Calculations on tetragonal manganese copper antimonide Mn₂Cu₉Sb in No. 123 (under an applied pressure of 4.5 GPa) with OFR2 yield an average volume per atom of 12.4 Å3/atom. With r2SCAN, we obtain for cubic Mo-Cr-In compound MoCr₄In in No. 216 an average volume per atom of 13.4 Å3/atom. With HSE06, we obtain for monoclinic BaBiBS₄ in No. 12 an average volume per atom of 25.8 Å3/atom. Experiment gives it a volume of 24.76 Å³/atom (293 K, diffraction). Calculations on tetragonal lithium manganese tin selenide Li₂MnSnSe₄ in No. 82 with r2SCAN yield an average volume per atom of 25.5 Å3/atom. Calculations on MnP-type ZrTe (under an applied pressure of 1 GPa) with r2SCAN yield an average volume per atom of 24.5 Å3/atom. As measured, ZrTe (Pnma) at ambient pressure has a volume of 24.20 Å³/atom (293 K, diffraction). With PBEsol, we obtain for rhombohedral bismuth tin arsenide Bi₂Sn₃As₆ in No. 160 an average volume per atom of 24.6 Å3/atom. Calculations on orthorhombic Mo-W-Pd-Pt compound Mo₂W₂PdPt₇ in No. 25 ((001)-plane biaxial strain: -1.5%) with PBEsol yield an average volume per atom of 14.6 Å3/atom. Calculations on rhombohedral Ga₇PAs₄Sb₂ in No. 160 with BEEF-vdW yield an average volume per atom of 25.5 Å3/atom. Calculations on CaB6 in Pm-3m with PET-MAD-S 1.6 (machine-learned potential) yield an average volume per atom of 10.1 Å3/atom. Experiment gives CaB6 (Pm-3m) a volume of 10.21 Å³/atom (diffraction). With PET-OMat-S (machine-learned potential), we obtain for Ag2CuS2 in P21/c (at 16 GPa) an average volume per atom of 15.0 Å3/atom. Calculations on hexagonal U-Zr compound U₂Zr in No. 191 with OFR2 yield an average volume per atom of 20.0 Å3/atom. Calculations on orthorhombic hafnium selenide HfSe₂ in No. 29 with OFR2 yield an average volume per atom of 22.2 Å3/atom.